trigonal ZrWSSe₃ (No. 156), 4 + 4 superlattice / rVV10 / V/N: 22.9 A^3/atom
In2GaSb3 (I-4m2) / SCAN (remark: doubtful: it includes the strain energy of another functional's geometry) / ΔEf: -0.16 eV atom⁻¹
In2AlN3 (P3m1) / DFT-PBEsol / ρ: 6.003 g cm⁻³ / mean NN distance: 2.017 Å / lattice parameter a: 3.377 Å / lattice parameter c: 8.366 Å / mean bond length at the Al site for 4-fold coordination: 1.982 Å
monoclinic BiSbSe₃ (No. 9) / RPBE / average electron effective mass: 0.24 m_0
trigonal Pb₂SSe (No. 156) / DFT-PBE / V/N: 29.6 A^3/atom
rhombohedral HgZnTeSe (No. 160) / PBE+D3(BJ) / V/N: 28.6 A^3/atom
PtSe₂ (platinum(IV) selenide), atomically thin sheet, two layers, parallel, Se over Pt / HSE06@PBE / calculated direct band gap: 1.696 eV
monoclinic Na₂MgGeO₄ (No. 12) / SevenNet-0 (machine-learned potential) / bulk elastic modulus: 108 GPa
trigonal Sn₂SiGeC₄ (No. 156), 3 + 3 superlattice / HSE06@PBE / calculated band-gap energy: 1.94 eV
monoclinic K₄Cl₂IBr (No. 13), 2 + 2 superlattice / MACE-MPA-0 (machine-learned potential) / bulk elastic modulus: 15 GPa
hexagonal WMoSe₂S₂ (No. 187), 2 + 2 superlattice / WC / average electron effective mass: 0.63 m_0
hexagonal WSTe (No. 186) / PBE+D3(BJ) / mean high-frequency relative permittivity: 14.83 / zero-frequency electronic refractive index (directional average): 3.851
Cs2PtC2 (P-3m1) / DFT-r2SCAN / calculated band-gap energy: 1.33 eV
triclinic LaScTaNbO₈ (No. 1), 2 + 2 superlattice / DFT-PBEsol / hole eff. mass (directional harmonic avg.): 2.002 m_0
tetragonal AlInMnNi (No. 123), 2 + 2 superlattice / PET-OMat-S (machine-learned potential) / Voigt–Reuss–Hill shear modulus: 57.76 GPa / Young's modulus (Voigt–Reuss–Hill average): 147.0 GPa / elastic modulus C11: 179.6 GPa / elastic modulus C12: 58.60 GPa / elastic modulus C13: 88.25 GPa / elastic modulus C33: 141.6 GPa
orthorhombic PdAuSn₄Bi₄ (No. 17), 2 + 2 superlattice / DFT-r2SCAN / density of electronic states g(E) within roughly 0.4 eV on either side of the Fermi level: 0.443 states/eV per atom
ZrAsBr, atomically thin sheet, two layers, turned 180°, As over Br / PBE+D3(BJ) / lattice parameter a: 3.778 Å / mean NN distance: 2.690 Å / z_max − z_min of the atomic positions: 10.01 Å / center-to-center interlayer distance: 6.721 Å
CoBr₂ (cobalt dibromide), atomically thin sheet, two layers, parallel, Br over Br / rev-vdW-DF2 / E_vac − E_CBM: 5.97 eV
Hf6AlSn (Pm-3) / DFT-r2SCAN / density of electronic states g(E) within roughly 0.4 eV on either side of the Fermi level: 1.028 states/eV per atom
MgCdZn2S4 (P3m1), 2 + 2 superlattice / DFT-PBEsol / ρ: 3.848 g cm⁻³ / mean NN distance: 2.362 Å / lattice parameter a: 3.912 Å / lattice parameter c: 25.77 Å / mean bond length at the Cd site for 4-fold coordination: 2.482 Å / mean bond length at the Mg site for 4-fold coordination: 2.422 Å
HfSeTe, sheet, two layers, turned 180°, Te over Se / PBE+D3(BJ) / density of electronic states g(E) within roughly 0.2 eV on either side of the Fermi level: 0.211 states/eV per atom / bilayer E_bind per unit area: 0.291 J m⁻²
AlInGa2Sb4 (Pm), 1 + 1 superlattice / DFT-PBEsol / ΔEf: -0.09 eV atom⁻¹
Ga2AsP (P-4m2) / DFT-PBE / hole eff. mass (directional harmonic avg.): 0.123 m_0
defect chalcopyrite CdGa2S4 (I-4) / DFT-PBE / average electron effective mass: 0.22 m_0; vs measured: electron mass 0.21 m_e (single crystal, along c, 10 K, analysis of measured exciton spectra)